Simulation summary

1. SrPt5 [P6/mmm]: PBE volume 19 Å³ per atom [experiment: volume = 18.35 Å³/atom (diffraction)]
2. InGa₃P₂As₂ [Cm], (010) facet, film thickness 4.0 Å: PBEsol mean distance to the nearest neighbour 2.354 Å, distance between the film's outermost nuclei 2.769 Å, shortest distance between two atoms 2.289 Å
3. GeSi₅ [I4̄m2], neutral V_Si center (site 1 of 3), 30 atoms/cell: RPBE calculated gap between filled and empty levels 0.000 eV
4. BiSbTe₃ [P2/m]: PET-OMat-S+D3(BJ) (machine-learned potential) lowest optical phonon at the zone centre (negative if imaginary) 37.32 cm⁻¹
5. ordered CdTe₀.₂₅Se₀.₇₅ [P4̄3m]: PBEsol0 calculated band gap 1.9 eV
6. Ga2AlP2Sb [Imm2], Pb substituting for Ga (next to 2 P and 2 Sb), under -2.25% of biaxial strain in the (001) plane ({001} on the underlying tetragonal axes), 1 in 10: r²SCAN calculated widest gap near the Fermi level 0.375 eV, calculated gap between filled and empty levels 0.000 eV
7. sodium cuprate(III) [C2/m]: MACE-MPA-0 (machine-learned potential) volume 12 Å³ per atom [experiment: volume = 11.44 Å³/atom (diffraction)]
8. niobium, (110) facet, film thickness 14.0 Å: MACE-MPA-0 (machine-learned potential) surface energy 2.1 J/m² [experiment: Nb (Im-3m): mean surface energy = 2.1 J/m² (high temperature, near melting point)]
9. ordered Zr₀.₅Ti₀.₅N [P6̄m2], (112̄0) facet, film thickness 6.1 Å: PET-MAD-S 1.6 (machine-learned potential) surface energy 2.5 J/m²
10. MgZnSe2 [R3m], (11-20) surface, 8.1 Å film: r²SCAN calculated smallest direct gap 2.963 eV
11. NbWMoS₆ [Cm]: PBE+D3(BJ) volume 17 Å³ per atom
12. ordered MoAs₀.₅P₀.₅ [Pmn2₁], (100) facet, film thickness 9.8 Å: WC work function 4.3 eV
13. silicon diselenide [P2₁/c], Cl_Se center (site 1 of 4), Cl doping level: 3.12%: r2SCAN+D3(BJ) lattice constant a 6.289 Å, lattice constant b 17.18 Å, lattice constant c 6.183 Å, mean distance from the doped site to its 2 nearest neighbours 2.601 Å, change in volume per atom 0.906 %
14. ordered Cd₀.₂₅Zn₀.₇₅O [Pm], Cu_Cd center, sublattice concentration 1/4: LDA+U net spin moment of the cell 1 μB, largest spin moment on one atom 0.675 μB
15. epsilon-Ag3Sn [Pmmn]: r2SCAN+D3(BJ)+SOC density of states within about 0.2 eV of the Fermi level 0.260 states/eV per atom
16. SnGe2Si9 [Cm]: GFN1-xTB (tight binding) (remark: doubtful: the gap is so narrow that the bands may be inverted) hole mass (harmonic mean over directions) 0.233 m_e